Q: What does MACE-MPA-0 (machine-learned potential) give for GaAl2AsSb2 in Imm2 (at 4.5 GPa)?
A: The cell volume per atom is 25.8 Å³ per atom.

Q: What does DFT (PBEsol) give for 14H-SiC in P3m1, #156 ((0001) plane strained biaxially by -1.2%)?
A: The strain along the (0001) plane normal is 0.276 %.

Q: What does DFT (PBEsol) give for monoclinic La2ScInO6 in P2_1/c, #14 (+2.4% biaxial strain parallel to (001), zero out-of-plane strain) (remark: doubtful)?
A: The elastic strain energy is 17.48 meV/atom.

Task: estimate the MACE-MPA-0 (machine-learned potential) result for tetragonal HfNiSi2 in P4/mmm, #123 (remark: without LO-TO splitting).
Answer: maximum zone-center phonon frequency (no LO-TO splitting) 326 cm^-1

Q: What does DFT (PBE) give for tetragonal PbZnO2 in P4mm, #99 (pressurized to 6 GPa)?
A: The calculated minimum direct band gap is 1.334 eV.

Task: estimate the GW (G₀W₀@PBEsol) result for 2H-CuInO2 in P63/mmc.
Answer: calculated minimum direct band gap 1.637 eV

Q: What does DFT (PBEsol) give for rhombohedral La2ScAlO6 in R-3, #148 ((0001) plane strained biaxially by -0.8%)?
A: The cell volume per atom is 11.8 Å³ per atom.

Task: estimate the HSEsol result for a two-dimensional crystal of ZrSe2.
Answer: CBM depth below vacuum 5.00 eV

Task: estimate the DFT (r2SCAN) result for monoclinic Sn3MoSe6Te2 in Pm, #6.
Answer: mean density of states in a window of roughly ±0.4 eV centred on EF 0.392 states/eV per atom

Experimentally, Y2O3 (Ia-3) has an optical gap of 5.61 eV (polycrystal, Tauc analysis of the UV absorption edge).
Task: estimate the hybrid DFT (HSE06) result for rhombohedral Y2O3 in R-3c, #167.
Answer: calculated minimum direct band gap 6.127 eV

Q: What does PBE+D3(BJ) give for PtSSe in C2/m (-0.5% uniaxial strain along [001])?
A: The cell volume per atom is 18.8 Å³ per atom.

Task: estimate the Tersoff (force field) result for trigonal SiGe in P-3m1, #164 (+4.5% biaxial strain parallel to (0001), zero out-of-plane strain).
Answer: elastic strain energy 53.09 meV/atom and average in-plane stress (tensile positive) 8.044 GPa